Computed values

Crystal, Space group, System, Functional, Remark, Result, experiment
rhombohedral MgSe2Zn, R3m, -, PBEsol on HSE06 bands with spin–orbit coupling, -, "directionally averaged electron mobility at 300 K 474.5 cm²/(V s); basal-plane component of the electron mobility tensor at 300 K 494.5 cm²/(V s); μe along c at 300 K 434.6 cm²/(V s); μh (300 K, directional average) 33.48 cm²/(V s); basal-plane μp at 300 K 40.63 cm²/(V s); 300 K hole mobility along the crystallographic c axis 19.16 cm²/(V s)", -
orthorhombic BeS2Zn, Pmn2_1, -, PBEsol on HSE06 bands with spin–orbit coupling, -, "directionally averaged electron mobility at 300 K 182.3 cm²/(V s); μh (300 K, directional average) 52.12 cm²/(V s)", -
rhombohedral GaInN2, R-3m, +1.6% equibiaxial strain in (10-10), PBEsol on HSE06 bands with spin–orbit coupling, doubtful, "directionally averaged electron mobility at 300 K 424.8 cm²/(V s); average electron mobility μe parallel to the strain plane at 300 K 407.5 cm²/(V s); μe,⊥(300 K) along the strain-plane normal 459.5 cm²/(V s)", -
cubic distrontium silicide, -, +0.8% equibiaxial strain in (001), PBEsol on HSE06 bands with spin–orbit coupling, -, "directionally averaged electron mobility at 300 K 65.76 cm²/(V s); average electron mobility μe parallel to the strain plane at 300 K 66.31 cm²/(V s); μe,⊥(300 K) along the strain-plane normal 64.67 cm²/(V s); μh (300 K, directional average) 16.04 cm²/(V s); in-plane averaged hole mobility μh (strained plane, T = 300 K) 15.78 cm²/(V s); component of the hole mobility tensor normal to the strained plane at 300 K 16.56 cm²/(V s)", -
trigonal MgS3Zn2, P3m1, -, PBEsol on HSE06 bands with spin–orbit coupling, -, "directionally averaged electron mobility at 300 K 348.6 cm²/(V s); basal-plane component of the electron mobility tensor at 300 K 356.4 cm²/(V s); μe along c at 300 K 333.1 cm²/(V s); μh (300 K, directional average) 21.72 cm²/(V s); basal-plane μp at 300 K 29.12 cm²/(V s); 300 K hole mobility along the crystallographic c axis 6.917 cm²/(V s)", -
chalcopyrite magnesium silicon nitride, -, -, PBEsol on HSE06 bands with spin–orbit coupling, -, directionally averaged electron mobility at 300 K 280.0 cm²/(V s); basal-plane component of the electron mobility tensor at 300 K 290.7 cm²/(V s), -
rhombohedral AlO4ScZn, R3m, "ε_[0001] = +2.4%, uniaxial", PBEsol on HSE06 bands with spin–orbit coupling, -, directionally averaged electron mobility at 300 K 163.5 cm²/(V s); electron mobility along the stress direction at 300 K 144.8 cm²/(V s); average electron mobility perpendicular to the stress at 300 K 172.9 cm²/(V s), -
GaAl2N3, I4/mmm, +0.8% biaxial strain in the (001) plane, PBEsol on HSE06 bands with spin–orbit coupling, -, "directionally averaged electron mobility at 300 K 321.8 cm²/(V s); average electron mobility μe parallel to the strain plane at 300 K 347.5 cm²/(V s); μe,⊥(300 K) along the strain-plane normal 270.3 cm²/(V s); μh (300 K, directional average) 142.9 cm²/(V s); in-plane averaged hole mobility μh (strained plane, T = 300 K) 127.8 cm²/(V s); component of the hole mobility tensor normal to the strained plane at 300 K 173.0 cm²/(V s)", -
tetragonal GeO4Sn, I-4m2, -2.4% equibiaxial strain in (001), PBEsol on HSE06 bands with spin–orbit coupling, -, "directionally averaged electron mobility at 300 K 291.1 cm²/(V s); average electron mobility μe parallel to the strain plane at 300 K 279.6 cm²/(V s); μe,⊥(300 K) along the strain-plane normal 313.9 cm²/(V s)", -
orthorhombic SSc2Se2, Immm, +3% equibiaxial strain in (001), PBEsol on HSE06 bands with spin–orbit coupling, -, "directionally averaged electron mobility at 300 K 68.58 cm²/(V s); average electron mobility μe parallel to the strain plane at 300 K 66.50 cm²/(V s); μe,⊥(300 K) along the strain-plane normal 72.74 cm²/(V s); μh (300 K, directional average) 74.23 cm²/(V s); in-plane averaged hole mobility μh (strained plane, T = 300 K) 73.05 cm²/(V s); component of the hole mobility tensor normal to the strained plane at 300 K 76.58 cm²/(V s)", -
orthorhombic Mg3O4Zn, Cmmm, -, PBEsol on HSE06 bands with spin–orbit coupling, -, directionally averaged electron mobility at 300 K 243.6 cm²/(V s), -
BeO, P42/mnm, -, PBEsol on HSE06 bands with spin–orbit coupling, -, directionally averaged electron mobility at 300 K 431.3 cm²/(V s); basal-plane component of the electron mobility tensor at 300 K 405.6 cm²/(V s); μe along c at 300 K 482.7 cm²/(V s), -
rutile tin(IV) oxide, -, +1% equibiaxial strain in (100), PBEsol on HSE06 bands with spin–orbit coupling, -, "directionally averaged electron mobility at 300 K 392.8 cm²/(V s); average electron mobility μe parallel to the strain plane at 300 K 422.3 cm²/(V s); μe,⊥(300 K) along the strain-plane normal 333.7 cm²/(V s)", "SnO2 (rutile, P42/mnm): electron mobility = 240 cm²/(V s) (highest reported, undoped)"
3R-MoSSe, R3m, +0.75% biaxial strain in the (0001) plane, PBEsol on HSE06 bands with spin–orbit coupling, doubtful, directionally averaged electron mobility at 300 K 110.1 cm²/(V s); average electron mobility μe parallel to the strain plane at 300 K 164.4 cm²/(V s), -
trigonal RbTe2Y, P-3m1, -, PBEsol on HSE06 bands with spin–orbit coupling, -, "directionally averaged electron mobility at 300 K 23.86 cm²/(V s); basal-plane component of the electron mobility tensor at 300 K 30.08 cm²/(V s); μe along c at 300 K 11.40 cm²/(V s); μh (300 K, directional average) 54.84 cm²/(V s); basal-plane μp at 300 K 74.59 cm²/(V s); 300 K hole mobility along the crystallographic c axis 15.34 cm²/(V s)", -
GaAlN2, P4/mmm, at 3 GPa, PBEsol on HSE06 bands with spin–orbit coupling, -, directionally averaged electron mobility at 300 K 1059 cm²/(V s); basal-plane component of the electron mobility tensor at 300 K 969.0 cm²/(V s); μe along c at 300 K 1240 cm²/(V s), "Al0.5Ga0.5N (alloy, P63mc): electron mobility = 33.6 cm²/(V s) (film, doped, 1.4e+18 carriers per cm³, 295 K, Hall mobility, van der Pauw Hall effect), electron mobility = 74 cm²/(V s) (film, 4.4e+18 carriers per cm³, n-type, Si-In co-doped)"
orthorhombic AlN4Sc3, Cmmm, -, PBEsol on HSE06 bands with spin–orbit coupling, doubtful, "directionally averaged electron mobility at 300 K 702.7 cm²/(V s); μh (300 K, directional average) 378.2 cm²/(V s)", -
cubic perovskite strontium metasilicate, -, -, PBEsol on HSE06 bands with spin–orbit coupling, -, directionally averaged electron mobility at 300 K 355.4 cm²/(V s); electron mobility along the stress direction at 300 K 355.4 cm²/(V s); average electron mobility perpendicular to the stress at 300 K 355.4 cm²/(V s), -
cubic PtSiTi, F-43m, -, PBEsol on HSE06 bands with spin–orbit coupling, -, "directionally averaged electron mobility at 300 K 233.4 cm²/(V s); μh (300 K, directional average) 64.91 cm²/(V s)", -
Sc3InN4, I4/mmm, +2% uniaxial strain along [001], PBEsol on HSE06 bands with spin–orbit coupling, -, "directionally averaged electron mobility at 300 K 348.4 cm²/(V s); electron mobility along the stress direction at 300 K 62.78 cm²/(V s); average electron mobility perpendicular to the stress at 300 K 491.1 cm²/(V s); μh (300 K, directional average) 138.4 cm²/(V s); longitudinal hole mobility μh (along the stress, T = 300 K) 0.636 cm²/(V s); average hole mobility perpendicular to the stress at 300 K 207.3 cm²/(V s)", -
monoclinic In2N4ScY, P2/m, -, PBEsol on HSE06 bands with spin–orbit coupling, doubtful, "directionally averaged electron mobility at 300 K 610.6 cm²/(V s); average electron mobility μe parallel to the strain plane at 300 K 598.9 cm²/(V s); μe,⊥(300 K) along the strain-plane normal 633.8 cm²/(V s); μh (300 K, directional average) 85.55 cm²/(V s); in-plane averaged hole mobility μh (strained plane, T = 300 K) 82.36 cm²/(V s); component of the hole mobility tensor normal to the strained plane at 300 K 91.91 cm²/(V s)", -
monoclinic Ga2InN4Sc, P2/m, "ε_[001] = +3%, uniaxial", PBEsol on HSE06 bands with spin–orbit coupling, doubtful, "directionally averaged electron mobility at 300 K 293.6 cm²/(V s); electron mobility along the stress direction at 300 K 328.9 cm²/(V s); average electron mobility perpendicular to the stress at 300 K 276.0 cm²/(V s); μh (300 K, directional average) 74.33 cm²/(V s); longitudinal hole mobility μh (along the stress, T = 300 K) 66.62 cm²/(V s); average hole mobility perpendicular to the stress at 300 K 78.18 cm²/(V s)", -
tetragonal LiNaTe, P4/nmm, -, PBEsol on HSE06 bands with spin–orbit coupling, -, directionally averaged electron mobility at 300 K 52.66 cm²/(V s); basal-plane component of the electron mobility tensor at 300 K 49.41 cm²/(V s); μe along c at 300 K 59.14 cm²/(V s), -
tetragonal AgAlSe2 (silver aluminum diselenide), P-4m2, -, PBEsol on HSE06 bands with spin–orbit coupling, -, "directionally averaged electron mobility at 300 K 618.8 cm²/(V s); basal-plane component of the electron mobility tensor at 300 K 619.1 cm²/(V s); μe along c at 300 K 618.3 cm²/(V s); average electron mobility μe parallel to the strain plane at 300 K 619.1 cm²/(V s); μe,⊥(300 K) along the strain-plane normal 618.3 cm²/(V s); μh (300 K, directional average) 42.17 cm²/(V s)", -
trigonal Ag2GaInO4, P-3m1, -, PBEsol on HSE06 bands with spin–orbit coupling, -, directionally averaged electron mobility at 300 K 280.9 cm²/(V s); basal-plane component of the electron mobility tensor at 300 K 234.4 cm²/(V s); μe along c at 300 K 373.9 cm²/(V s), -
rhombohedral InGaZnO4 (indium gallium zinc oxide), R3m, -2% equibiaxial strain in (0001), PBEsol on HSE06 bands with spin–orbit coupling, -, "directionally averaged electron mobility at 300 K 331.9 cm²/(V s); average electron mobility μe parallel to the strain plane at 300 K 344.3 cm²/(V s); μe,⊥(300 K) along the strain-plane normal 307.1 cm²/(V s)", "InGaZnO4 (amorphous): electron mobility = 15 cm²/(V s) (Hall mobility, high-quality film, as deposited, 3-5e19 carriers per cm3)"
tetragonal HfN2OZr, I4mm, "ε_[110] = +0.5%, uniaxial", PBEsol on HSE06 bands with spin–orbit coupling, -, directionally averaged electron mobility at 300 K 182.2 cm²/(V s); electron mobility along the stress direction at 300 K 270.8 cm²/(V s); average electron mobility perpendicular to the stress at 300 K 137.9 cm²/(V s), -
HfSH2, I4mm, -, PBEsol on HSE06 bands with spin–orbit coupling, -, "directionally averaged electron mobility at 300 K 156.9 cm²/(V s); basal-plane component of the electron mobility tensor at 300 K 144.7 cm²/(V s); μe along c at 300 K 181.4 cm²/(V s); μh (300 K, directional average) 330.8 cm²/(V s); basal-plane μp at 300 K 220.7 cm²/(V s); 300 K hole mobility along the crystallographic c axis 551.0 cm²/(V s)", -
trigonal Al3As2P, P3m1, -, PBEsol on HSE06 bands with spin–orbit coupling, -, "directionally averaged electron mobility at 300 K 494.4 cm²/(V s); basal-plane component of the electron mobility tensor at 300 K 497.6 cm²/(V s); μe along c at 300 K 488.1 cm²/(V s); average electron mobility μe parallel to the strain plane at 300 K 497.6 cm²/(V s); μe,⊥(300 K) along the strain-plane normal 488.1 cm²/(V s); μh (300 K, directional average) 235.6 cm²/(V s)", -
monoclinic InN4Sc2Y, C2/m, -, PBEsol on HSE06 bands with spin–orbit coupling, -, "directionally averaged electron mobility at 300 K 269.6 cm²/(V s); μh (300 K, directional average) 77.77 cm²/(V s)", -
tetragonal BeS (beryllium monosulfide), P4_2/mnm, -, PBEsol on HSE06 bands with spin–orbit coupling, -, "directionally averaged electron mobility at 300 K 400.2 cm²/(V s); basal-plane component of the electron mobility tensor at 300 K 422.4 cm²/(V s); μe along c at 300 K 355.6 cm²/(V s); electron mobility along the stress direction at 300 K 355.6 cm²/(V s); average electron mobility perpendicular to the stress at 300 K 422.4 cm²/(V s); μh (300 K, directional average) 109.9 cm²/(V s)", -
trigonal CaS3Sr2, P-3m1, -, PBEsol on HSE06 bands with spin–orbit coupling, -, directionally averaged electron mobility at 300 K 57.70 cm²/(V s); basal-plane component of the electron mobility tensor at 300 K 57.83 cm²/(V s); μe along c at 300 K 57.46 cm²/(V s), -